1. Br$_{4}$Hf$_{2}$N$_{4}$TiZr in No. 42: MACE-MPA-0+D3(BJ) (machine-learned potential) Hill-averaged shear modulus G$_{H}$ 29.95 GPa, Young's modulus (Voigt–Reuss–Hill average) 73.25 GPa, ω$_{max}$(Γ) of the simulation cell 770.3 cm-1, energy of mixing ΔE$_{mix}$ (reference states: HfZrN$_{2}$Br$_{2}$ and HfTiN$_{2}$Br$_{2}$, both in space group Pmm2) 0.541 meV per atom, ν$_{VRH}$ 0.223
2. tetragonal chromium monoboride, (110)-oriented surface, 5.1 Å film: r2SCAN meta-GGA DOS within ~0.4 eV of E$_{F}$ 0.674 states/eV per atom
3. mercuric sulfate in No. 31, In-on-Hg substitution, 12.5% In: DFT (PBE) theoretical ε(lowest unoccupied) − ε(highest occupied) 0.000 eV
4. CdHg3Zn4Se8 in R3m: DFT (PBE) heat of formation -0.48 eV atom⁻¹
5. Al2GaP3 in P3m1, neutral Al interstitial, 24-atom cell: PBEsol+D3(BJ) (remark: doubtful) total magnetic moment per cell 0.001 μB, maximum spin magnetic moment on a single atom 0.000 μB
6. C-type lutetium pyrosilicate: HSE06@PBE theoretical largest gap near E$_{F}$ 6.622 eV, theoretical ε(lowest unoccupied) − ε(highest occupied) 6.622 eV [measured: optical gap = 7.15 eV (10 K, exciton peak in synchrotron VUV luminescence excitation)]
7. BiSbTe3 in R3m: PBE+D3(BJ) mean atomic volume 32.5 Å³ per atom
8. hcp Ag in P63/mmc: DFT (PBEsol) lattice parameter a 2.870 angstrom, length of lattice vector c 4.678 angstrom [measured: a = 2.93, c = 4.79 Å (diffraction)]
9. As$_{2}$GaIn$_{3}$P$_{2}$ in No. 8, (010)-oriented surface, 4.2 Å film: DFT (PBEsol) mean NN distance 2.433 angstrom, slab thickness between the outermost nuclei 2.719 angstrom, minimum interatomic distance 2.330 angstrom
10. AuBiCuSn in No. 156, Ga-on-Sn substitution, 1 in 9: PBE+D3 DOS within ~0.4 eV of E$_{F}$ 0.374 states/eV per atom
11. ordered Ta$_{0.25}$Nb$_{0.75}$P in No. 8: DFT (PBEsol) K$_{0}$ 206 GPa
12. In$_{4}$S$_{2}$SeTe in No. 156, As-on-Se substitution, under -1.5% of biaxial strain in the (0001) plane (on the ordered crystal's own axes), 1 in 4: r2SCAN meta-GGA (remark: doubtful: the moment doesn't fit the electron count, so bands are partly filled on this k-mesh) theoretical largest gap near E$_{F}$ 0.676 eV, theoretical ε(lowest unoccupied) − ε(highest occupied) 0.000 eV